Calculated properties

formula, space group, system, expt., method, remark, result
InGa₅Sb₆, "P3m1, No. 156", -, -, DFT-LDA, doubtful: it includes the strain energy of another functional's geometry, E_f -0.1 eV per atom
Sc2Cu3RhSi4, C222, -, -, HSE06 hybrid DFT, -, "mean density of states in a window of roughly ±0.4 eV centred on EF 0.329 states/eV per atom; frequency of the highest optical mode at Γ in the computed cell 505.4 1/cm; energy of mixing ΔE_mix (reference states: ScRh₂Si₂ and ScCu₂Si₂, both in space group I4/mmm) 31.81 meV atom⁻¹"
ordered Si₀.₅Ge₀.₅, "P3̄m1, No. 164", "(0001) biaxial strain, ε = -0.75%", -, HSE06 hybrid DFT, -, strain perpendicular to the (0001) plane 0.221 %
CdB2PbO6, R-3, -, -, GAM, -, computed lowest direct bandgap 2.091 eV
K₃In₂Br₅, "I4/mmm, No. 139", shear strain of +1.12% between the [110] and [001] directions, -, HSE06 hybrid DFT, -, wavenumber of the lowest-lying optical phonon at the Brillouin zone centre (negative if imaginary) 16.17 1/cm
VPd₂, "Immm, No. 71", "ε_[001] = -0.8%, uniaxial", unstrained VPd2 (Immm): volume = 14.18 Å³/atom (diffraction), r2SCAN meta-GGA, -, mean atomic volume 14 Å^3/atom
ordered Mg₀.₇₅Zn₀.₂₅O, "R3̄m, No. 166", "ε_[0001] = -1%, uniaxial", -, r2SCAN meta-GGA, -, mean transverse strain ε_trans 0.197 %
MgZrP₂, "R3̄m, No. 166", -, -, GGA-PBEsol, without LO-TO splitting, maximum zone-center phonon frequency (no LO-TO splitting) 329 1/cm
SrOs₂O₆, "P3̄1m, No. 162", "(0001) biaxial strain, ε = +1%", -, r²SCANh, -, elastic strain energy 2.438 meV atom⁻¹; mean in-plane stress σ∥ (positive = tensile) 2.891 GPa
RbCrS₂, "R3m, No. 160", "(101̄0) biaxial strain, ε = -2%", -, r2SCAN meta-GGA, -, wavenumber of the lowest-lying optical phonon at the Brillouin zone centre (negative if imaginary) 92.15 1/cm
La₃YRh₄, "Cm, No. 8", -, -, GGA-PBEsol, -, "mean density of states in a window of roughly ±0.4 eV centred on EF 0.488 states/eV per atom; G_VRH 22.29 GPa; modulus of elasticity (Hill average) 61.77 GPa; frequency of the highest optical mode at Γ in the computed cell 152.2 1/cm; energy of mixing ΔE_mix (reference states: LaRh and YRh, both in space group Cmcm) 5.003 meV atom⁻¹; Poisson's ratio νH in the Hill approximation 0.386"
KRbSrZn2Se4, Cm, -, -, DD-RSH-CAM+SOC, -, computed lowest direct bandgap 3.378 eV